Simulation summary

AM05 gives MgPt2Ni [Cmmm, No. 65] (remark: without LO-TO splitting) a highest phonon wavenumber at q = 0 (without LO–TO splitting) of 344 cm-1.

r²SCAN predicts that HgCu4 [I4/m] (+2% uniaxial strain along [110], other dimensions held) (remark: without LO-TO splitting) has a highest phonon wavenumber at q = 0 (without LO–TO splitting) of 188 cm-1.

GW (G0W0@r2SCAN) gives HfO2 [Pca21] (-3% uniaxial strain along [001]) a theoretical bandgap of 6.29 eV. As measured, unstrained HfO2 (phase not stated) has a band gap of 5.8 eV.

LDA predicts that V5Ga [Cmmm, No. 65] (on the lattice of V5Si) has a D(E) averaged from about 0.2 eV below to about 0.2 eV above E_F of 1.040 states/eV per atom.

GGA-PBEsol predicts that yttrium sulfide fluoride [Pnma, No. 62] has a lowest Γ-point phonon frequency excluding acoustic modes (imaginary reported as negative) of 40.07 cm-1, an orientationally averaged electronic relative permittivity ε_r,∞ of 4.611 and a direction-averaged n(0) of 2.147.

GGA-PBEsol predicts that PbSi6C [P3m1, No. 156] has a lowest Γ-point phonon frequency excluding acoustic modes (imaginary reported as negative) of 33.73 cm-1.

LDA gives InAl6Sb3As4 [C2/m] a D(E) averaged from about 0.4 eV below to about 0.4 eV above E_F of 0.367 states/eV per atom.

HSE gives α-TiPd (-1.2% biaxial strain in the (100) plane) a theoretical bandgap of 0.00 eV.

r²SCAN predicts that MgHf2C [P63/mmc] has an ab-plane electron-phonon resistivity at 300 K of 14.84 micro-ohm cm, a phonon contribution to the c-axis resistivity at 300 K of 60.50 micro-ohm cm, an electron-phonon coupling strength λ of 0.270 and a mean free path of electrons at 300 K of 8.419 nm.

HSE predicts that La2SSeH2 [P-3m1] has a theoretical bandgap of 2.95 eV.

LAK gives Ti6PdSn [Pm-3, No. 200] (remark: doubtful: it includes the strain energy of another functional's geometry) a ΔH_f of -0.21 eV per atom.

r²SCAN gives CsKLi2Cl4 [Cmmm, No. 65] an average distance d_avg from Li to the 6 nearest atoms of 3.104 Å.

r²SCAN gives Hf6Mo2WPd3 [Cmmm, No. 65] a density of 13.50 g/cm^3, a mean nearest-neighbour (NN) spacing of 2.847 Å, an a-axis lattice constant of 4.697 Å, a b lattice parameter of 14.10 Å, a c-axis length of 6.556 Å and an average distance d_avg from Mo to the 8 nearest atoms of 2.833 Å.

LDA predicts that NaMgSb [F-43m, No. 216] has an atomic volume of 26.6 Å³ per atom. As measured, NaMgSb (P4/nmm) has a volume of 27.57 Å³/atom (diffraction).

PET-OMat-S (machine-learned potential) gives AuAg4Sn [C2/m] a ΔH_f of -0.05 eV per atom.

GGA-PBEsol gives θ-aluminium oxide [C2/m, No. 12] (-0.5% uniaxial strain along [010]) an atomic volume of 9.4 Å³ per atom. Experimentally, unstrained Al2O3 (C2/m) has a volume of 9.37 Å³/atom (diffraction).

r2SCAN+D4 predicts that RbKBaSrI6 [R3, No. 146] (remark: doubtful: it includes the strain energy of another functional's geometry) has a ΔH_f of -2.08 eV per atom.

GGA-PBEsol gives copper(II) metavanadate [P-1, No. 2] (+0.5% uniaxial strain along [001]) a lowest Γ-point phonon frequency excluding acoustic modes (imaginary reported as negative) of 98.67 cm-1.

LC-ωPBE predicts that BaSrCaAs2 [Cmc21, No. 36] has a theoretical bandgap of 6.23 eV.

GGA-PBEsol predicts that VNb3C2P2 [P3m1, No. 156] has a lowest Γ-point phonon frequency excluding acoustic modes (imaginary reported as negative) of 133.3 cm-1.

r2SCAN+rVV10 predicts that Ca2SnI6 [C2/m, No. 12] has a ⟨d⟩ from the Ca site to its 6 NNs of 3.131 Å.

HSE predicts that AlAgZn [P-6m2] has a theoretical bandgap of 0.00 eV.

WC gives BaSrAg [I4mm] a D(E) averaged from about 0.2 eV below to about 0.2 eV above E_F of 1.116 states/eV per atom.

AM05 gives SrAg2PbGe [Imm2, No. 44] a theoretical bandgap of 0.00 eV.

GGA-PBEsol predicts that SrBaBr2 [R-3m] has a second-order elastic constant C13 of 15.80 GPa, a second-order elastic constant C33 of 32.11 GPa, a second-order elastic constant C44 of 3.42 GPa, a ν_VRH of 0.375, a polycrystalline longitudinal sound velocity of 2.557 km/s and a transverse wave speed c_T in a polycrystalline solid of 1.144 km/s.

SevenNet-0 (machine-learned potential) gives SrNiGeN [P4/nmm, No. 129] (remark: without LO-TO splitting) a highest phonon wavenumber at q = 0 (without LO–TO splitting) of 640 cm-1.

optB86b-vdW predicts that WCuPtNi [I-4m2, No. 119] has a D(E) averaged from about 0.2 eV below to about 0.2 eV above E_F of 0.809 states/eV per atom and a Fermi-surface average of v_F of 2.681 10⁵ m/s.

GGA-PBEsol gives Sr2Pd2Ag [Immm, No. 71] a lowest Γ-point phonon frequency excluding acoustic modes (imaginary reported as negative) of 71.31 cm-1.

GGA-PBEsol gives Na2WO2F4 [C2/m, No. 12] (remark: doubtful) an average electron effective mass of 5.76 m₀.

GGA-PBEsol gives MgCdPbZnSe4 [I-4, No. 82] an atomic volume of 28.2 Å³ per atom.

rev-vdW-DF2 predicts that CsCdTlCl6 [P312, No. 149] has an average electron effective mass of 0.94 m₀.

r2SCAN+rVV10 predicts that In5AlAs3P3 [P3m1] has an atomic volume of 25.9 Å³ per atom.